Computed values

Calculations on trigonal HgSb2O6 (P-31m, #162) with HSE06 yield a calculated direct gap Eg^dir of 2.97 eV and a calculated band gap including spin-orbit coupling of 2.09 eV.

Calculations on monoclinic BPH (Cm, #8) with HSE06 yield a calculated direct gap Eg^dir of 2.94 eV.

Calculations on Li3PaS4 (P2/c) with HSE06 yield a calculated direct gap Eg^dir of 2.83 eV and a calculated band gap including spin-orbit coupling of 2.68 eV.

Calculations on tetragonal NbCsO3 (P4mm, #99) with HSE06 yield a calculated direct gap Eg^dir of 3.92 eV, a calculated band gap including spin-orbit coupling of 3.07 eV, a theoretical density of 5.03 g/cc and a decomposition energy ΔEd (compound minus competing phases) of 61 meV/atom.

With r2SCAN, we obtain for orthorhombic SrCs2F4 (Pbam, #55) a calculated direct gap Eg^dir of 6.41 eV.

With HSE06, we obtain for monoclinic Be2MgTe3 (Cc, #9) a calculated direct gap Eg^dir of 3.43 eV.

With HSE06, we obtain for trigonal TcCuO4 (P3121, #152) a calculated direct gap Eg^dir of 2.11 eV.

With HSE06, we obtain for monoclinic ScSbO4 (P2/c, #13) a calculated direct gap Eg^dir of 4.04 eV and a calculated band gap including spin-orbit coupling of 4.04 eV.

Calculations on rhombohedral RhCrO3 (R32, #155) with HSE06 yield a calculated direct gap Eg^dir of 3.13 eV, a theoretical density of 6.72 g/cc and a decomposition energy ΔEd (compound minus competing phases) of 18 meV/atom.

With HSE06, we obtain for cubic AgSbO3 (Pn-3, #201) a calculated direct gap Eg^dir of 1.95 eV. Experimentally, AgSbO3 (Fd-3m) has a band gap of 2.3 eV (powder, spectroscopic ellipsometry).

With HSE06, we obtain for rhombohedral La2Sr2O5 (R-3m, #166) a calculated direct gap Eg^dir of 5.03 eV.

With HSE06, we obtain for tetragonal Al4MgLi2Te8 (P-4, #81) a calculated direct gap Eg^dir of 2.74 eV and a calculated band gap including spin-orbit coupling of 2.48 eV.

With HSE06, we obtain for monoclinic Be3Ba4SiO6N2 (C2, #5) a calculated direct gap Eg^dir of 4.26 eV.

With HSE06, we obtain for orthorhombic VTiO4 (Pmma, #51) a calculated direct gap Eg^dir of 0.60 eV.

With HSE06, we obtain for monoclinic Na2GeSe3 (P21/c, #14) a calculated direct gap Eg^dir of 2.67 eV and a calculated band gap including spin-orbit coupling of 2.62 eV. In experiments on Na2GeSe3 (P21/c), the band gap is 2.6 eV (absorption edge in optical transmission).

Calculations on monoclinic Sn5Hf3O16 (C2, #5) with r2SCAN+rVV10 yield a calculated direct gap Eg^dir of 3.62 eV.

Calculations on rhombohedral DyKS2 (R-3m, #166) with HSE06 (remark: 4f levels left out) yield a calculated direct gap Eg^dir of 4.03 eV.

With HSE06, we obtain for orthorhombic Al2GeO5 (Pnma, #62) a calculated direct gap Eg^dir of 5.79 eV and a calculated band gap including spin-orbit coupling of 5.79 eV.

Calculations on tetragonal Sn2CdBeP4 (I-4, #82) with HSE06 yield a calculated direct gap Eg^dir of 1.61 eV, a theoretical density of 4.47 g/cc and a decomposition energy ΔEd (compound minus competing phases) of 35 meV/atom.

With HSE06, we obtain for orthorhombic MgK2Se2 (Ibam, #72) a calculated direct gap Eg^dir of 3.67 eV and a calculated band gap including spin-orbit coupling of 3.41 eV.

Calculations on monoclinic GdNaI4 (P2/m, #10) with HSE06 yield a calculated direct gap Eg^dir of 3.53 eV and a theoretical density of 4.39 g/cc.

Calculations on monoclinic Ga15BiLa8O36 (Cm, #8) with r2SCANh yield a calculated direct gap Eg^dir of 3.91 eV and a theoretical density of 6.12 g/cc.

With r2SCANh, we obtain for orthorhombic VNb2Li3O6 (Cmcm, #63) a calculated direct gap Eg^dir of 1.88 eV, a theoretical density of 5.44 g/cc and a decomposition energy ΔEd (compound minus competing phases) of 33 meV/atom.

Calculations on tetragonal Mg4Gd4CaLi2Si4O16F8 (I4122, #98) with HSE06 yield a calculated direct gap Eg^dir of 5.92 eV, a theoretical density of 4.72 g/cc and a decomposition energy ΔEd (compound minus competing phases) of 26 meV/atom.

With HSE06, we obtain for Na3Sr2SbO6 (Fddd) a calculated direct gap Eg^dir of 4.42 eV and a calculated band gap including spin-orbit coupling of 4.35 eV.

With HSE06, we obtain for trigonal MgAs2O6 (P-31m, #162) a calculated direct gap Eg^dir of 5.45 eV and a calculated band gap including spin-orbit coupling of 5.34 eV.

Calculations on LiV2Mo2O8(AsO4) (P21/c) with HSE06 yield a calculated direct gap Eg^dir of 2.54 eV and a calculated band gap including spin-orbit coupling of 2.54 eV.

With HSE06, we obtain for tetragonal SnMgRb2Se4 (I-42m, #121) a calculated direct gap Eg^dir of 2.95 eV.

With HSE06, we obtain for orthorhombic PtMg2O4 (Imma, #74) a calculated direct gap Eg^dir of 2.90 eV and a calculated band gap including spin-orbit coupling of 2.97 eV.

With r2SCAN, we obtain for hexagonal AlAs2O6 (P63, #173) a calculated direct gap Eg^dir of 3.98 eV.

With PBEsol, we obtain for monoclinic In2Cs2Sb2As (P21/c, #14) a calculated direct gap Eg^dir of 0.92 eV.

Calculations on perovskite ZnKF3 with PBEsol yield a calculated direct gap Eg^dir of 5.52 eV.